DFT results

LDA predicts that GeGa2Sb2Te7 (space group P3m1) has a mean density of states in a window of roughly ±0.4 eV centred on E_F of 0.347 states/eV per atom.
PBEsol gives a (10-10) film of PtCrSb2 (about 7 Å thick, with As for the outermost Sb) a vacuum work function of 4.89 eV.
LDA predicts that a free-standing 2D crystal of trigonal Sc2Ge2S5 (space group P-3m1, No. 164) (1 monolayer) has an IP of 6.09 eV.
GFN1-xTB (tight binding) predicts that monoclinic WNbS4 (space group Pm, No. 6) has a mean density of states in a window of roughly ±0.4 eV centred on E_F of 0.564 states/eV per atom.
PET-OMat-S (machine-learned potential) predicts that rhombohedral ZrGe2Si3N8 (space group R-3m, No. 166) has an arithmetic mean of the Voigt and Reuss shear moduli of 161.6 GPa, a modulus of elasticity (Hill average) of 386.6 GPa, an elastic constant C11 of 477.0 GPa, an elastic constant C12 of 97.81 GPa, an elastic constant C13 of 89.53 GPa and an elastic constant C33 of 406.5 GPa.
PBE+D3(BJ) gives a free-standing 2D crystal of 2H-WSSe (2-layer) an effective mass of electrons of 0.61 m_0.
HSE06 predicts that the point defect Ge(B) in a sheet of BN (boron nitride) (1-in-16 replacement) (remark: doubtful) has an IP of 5.78 eV.
PBEsol gives the (110) surface of WMo3 (space group P4/mmm) (6.7 Å film) a surface formation energy of 3.31 J m-2.
SevenNet-0 (machine-learned potential) gives monoclinic Ru5Co4Rh3 (space group C2, No. 5) an arithmetic mean of the Voigt and Reuss shear moduli of 44.41 GPa, a modulus of elasticity (Hill average) of 124.9 GPa, a highest Γ-point phonon frequency of the simulation cell of 227.9 cm^-1, a mixing energy relative to RhCo3 and RhRu3 in the P-6m2 structure of 76.01 meV atom⁻¹, a Poisson's ratio (Voigt–Reuss–Hill average) of 0.406 and a speed of sound (longitudinal, polycrystalline) of 5.033 km/s.
r2SCAN gives the point defect I(S) in hexagonal SbTaS2Se2 (space group P-6m2, No. 187) (25% I doping) a mean density of states in a window of roughly ±0.4 eV centred on E_F of 0.519 states/eV per atom.
LDA gives the (0001) surface plane of trigonal In3Ni2 (space group P-3m1, No. 164) (film thickness 5.3 Å) a mean density of states in a window of roughly ±0.2 eV centred on E_F of 0.631 states/eV per atom.
PBE gives Ag substituting for Zn in K4ZnP2 (space group R-3m) (under +3% of biaxial strain in the (0001) plane (on the ordered crystal's own axes), 1 in 4) a total spin moment per cell of 1 μ_B and a largest single-site spin moment (m_max) of 0.314 μ_B.
AM05 predicts that trigonal MoP (molybdenum phosphide) (space group P3m1, No. 156) ((0001) biaxial strain, ε_∥ = +1.2%) has a mean density of states in a window of roughly ±0.4 eV centred on E_F of 0.403 states/eV per atom.
PBE gives orthorhombic Fe3CdO4 (space group Fmmm, No. 69) (remark: not the ground state) a volumetric mass density of 5.725 g/cm³, a mean nearest-neighbour (NN) spacing of 1.962 Å, a unit-cell parameter a of 5.847 Å, a b-axis lattice constant of 6.558 Å, a c of 10.41 Å and an average distance between Fe and its 4 nearest neighbours of 1.939 Å.
HSE06 predicts that WZ aluminum arsenide has a calculated E_g (direct) of 2.625 eV. When AlAs (zincblende, F-43m) is measured, the smallest direct gap is 3.02 eV (300 K, earlier measurement quoted from literature).
PBE predicts that the (110) surface plane of tetragonal Zn2AuCo (space group P4/mmm, No. 123) (film thickness 4.4 Å) has a vacuum work function of 4.50 eV.
MACE-MPA-0+D3(BJ) (machine-learned potential) gives the point defect Se(S) (q = 0) (site 2 of 2) in rhombohedral Al2SeS (space group R3m, No. 160) (32-atom cell, chemical potentials of the pure elements) a defect formation enthalpy ΔH_f of 0.37 eV.
r2SCAN predicts that TiVP4O14 (space group P1) has a largest single-site spin moment (m_max) of 0.809 μ_B and a mixing energy relative to VP2O7 and TiP2O7 in the P21 structure of 0.682 meV atom⁻¹.
PBE0@PBE gives the (11-20) surface plane of rhombohedral Cd2STe (space group R3m, No. 160) (film thickness 6.7 Å) a calculated E_g (direct) of 2.909 eV.
PBEsol predicts that Br substituting for Se (next to 1 Hg and 3 Mg) in HgMgSe2 (space group P63mc) (1 in 16) has a ΔE_sub of 0.10 eV.
r2SCAN predicts that the (001) surface plane of orthorhombic PtW (space group Pmma, No. 51) (film thickness 10.0 Å) has a mean density of states in a window of roughly ±0.2 eV centred on E_F of 0.781 states/eV per atom.
PET-OMAD-S+D3(BJ) (machine-learned potential) predicts that Na6PbO5 (space group I4mm) has an average volume per atom of 13.4 Å³ per atom. Experimentally, it has a volume of 13.72 Å³/atom (diffraction).
r2SCAN predicts that the point defect Sn(Al) in tetragonal AlGa2ScN4 (space group P-42m, No. 111) (1-in-4 replacement) (remark: doubtful: it includes the strain energy of another functional's geometry) has a ΔE_sub of 4.86 eV.
PBE predicts that the point defect Mn(Ni) in Ni (nickel) (1-in-27 replacement) has a mean density of states in a window of roughly ±0.4 eV centred on E_F of 1.444 states/eV per atom, a spin polarization around the Fermi energy of -61.67 %, a total spin moment per cell of 20.21 μ_B and a largest single-site spin moment (m_max) of 3.096 μ_B.